Computed values

## MgGeN2 (P3m1), (11-20) surface, 9.6 Å film
PBE+D3 results
remark: doubtful: it includes the strain energy of another functional's geometry
specific surface energy: 1.41 J m-2

## Co₂B (I4/mcm), (101)-oriented surface, 4.8 Å film
DFT-PBEsol results
specific surface energy: 3.12 J m-2

## AgSbBr₄ (P2/m)
PBE+D3(BJ) results
Voigt–Reuss–Hill shear modulus: 6.74 GPa
Young's modulus (Voigt–Reuss–Hill average): 17.72 GPa
Voigt-Reuss-Hill Poisson ratio ν_VRH: 0.315

## Ti4CN (Cmmm), (100) surface, 7.1 Å film
PET-MAD-S 1.6 (machine-learned potential) results
specific surface energy: 2.69 J m-2

## Ga₂InBAs₄ (Pm), tin incorporated on the gallium sublattice (site 1 of 2), 1 in 8
DFT-PBEsol results
length of lattice vector a: 6.516 Å
cell length b: 3.908 Å
c-axis lattice parameter: 6.899 Å
mean dopant–neighbour distance over the 4 closest atoms: 2.677 Å
volume change per atom: 1.762 %

## BiTeCl (P63mc), sheet, 2 layers
HSE06@PBE results
computed bandgap energy: 1.71 eV
experimental value: bulk BiTeCl (polar hexagonal layered, P63mc): band gap = 0.7 eV (optical spectroscopy)

## Ni2GeO4 (Fd-3m), neutral O vacancy, 28-atom cell, from the pure elements
DFT-PBEsol results
remark: doubtful
defect formation energy: 3.28 eV

## Pb2SSe (Pmn21)
PET-OMAD-S (machine-learned potential) results
remark: doubtful
Voigt–Reuss–Hill shear modulus: 23.23 GPa
Young's modulus (Voigt–Reuss–Hill average): 60.35 GPa
Voigt-Reuss-Hill Poisson ratio ν_VRH: 0.299
isotropic aggregate V_P: 3.173 km/s
transverse acoustic velocity v_T in polycrystalline form: 1.699 km/s
θ_D^el: 188.1 K

## KAuF₄ (I4/mcm), neutral vacant fluorine site, 24-atom cell
optB88-vdW results
net spin magnetic moment per cell: 1 μB
largest on-site spin moment: 0.515 μB

## NiAl₃ (R-3m)
DFT-PBE results
length of lattice vector a: 2.863 Å
c-axis lattice parameter: 24.64 Å

## Fe2Ni2AuCu (Pm)
PET-OMat-S (machine-learned potential) results
heat of formation: 0.09 eV atom⁻¹

## Hf₄Al₂CN (P-3m1)
DFT-PBEsol results
length of lattice vector a: 3.207 Å
c-axis lattice parameter: 14.21 Å
density: 10.41 g/cm^3
mean NN distance: 2.410 Å
minimum atomic pair distance r_min: 2.230 Å

## In₂SeS, antimony incorporated on the selenium sublattice in a sheet, 11.1% Sb
DFT-PBEsol results
thickness d from the bottommost to the topmost atom: 5.767 Å
mean dopant–neighbour distance over the 3 closest atoms: 2.830 Å
per-atom area change ΔA/A_0: -0.244 %

## WMoN₂ (Pnnm)
DFT-PBEsol results
electronic density of states near the Fermi level (within about 0.2 eV): 0.413 states/eV per atom

## Si₄H, nanosheet, with F for the outermost H
DFT-PBE results
IP: 6.66 eV

## Cd3SSe2 (Imm2), (100) surface, 4.3 Å film
DFT-PBEsol results
computed smallest direct gap: 2.154 eV